First-principles data

When Fe2CoMo3O12 (space group Cmm2, #35) is calculated with PBE+U, the volume is 11.2 Å³/atom.
We ran rev-vdW-DF2 on CrSBr (space group Pmmn, #59) and found that its longest distance from Cr to its first shell of neighbours is 2.507 Å.
In experiments on TiO2 (P42/mnm), the volume is 10.38 Å³/atom (diffraction). When TiO2 (space group P3121) is calculated with MACE-MPA-0 (machine-learned potential), the volume is 19.7 Å³/atom.
We ran GFN1-xTB (tight binding) on wurtzite InP (uniaxial strain ε = -0.8% along [1-100]) and found that its lowest optical phonon at the zone centre (negative if imaginary) is 45.66 cm⁻¹.
When W2MoReS8 (space group P-6m2) is calculated with PBE+D3(BJ), the net magnetic moment is 0.03 μB/atom.
When Ca2SnO4 (space group Pbam, #55) (constrained to the Ca2PbO4 lattice) is calculated with BLYP (remark: doubtful), the hole mass (harmonic mean over directions) is 2.181 m_e.
We ran PBE on TiVO4 (space group I-4m2) (+1% uniaxial strain along [001]) and found that its volume is 11.4 Å³/atom.
We ran LDA on K2SbNbO6 (space group Pmm2) (-2% biaxial strain in the (100) plane) and found that its mean electron effective mass is 0.24 m_e.